PdSeO3 (P21/m): calculated and measured properties

Volume. In the lab it is 15.14 Å³/atom (193 K, diffraction). Calculations give 15.09 Å³/atom with optB86b-vdW, 15.01 Å³/atom with r²SCAN+rVV10, 14.84 Å³/atom with HSE06+D3, 15.08 Å³/atom with rev-vdW-DF2, 14.99 Å³/atom with vdW-DF-cx, 13.65 Å³/atom with DFT-LDA, 15.42 Å³/atom with rVV10, 16.95 Å³/atom with DFT (PBE) and 15.03 Å³/atom with vdW-DF3-opt2.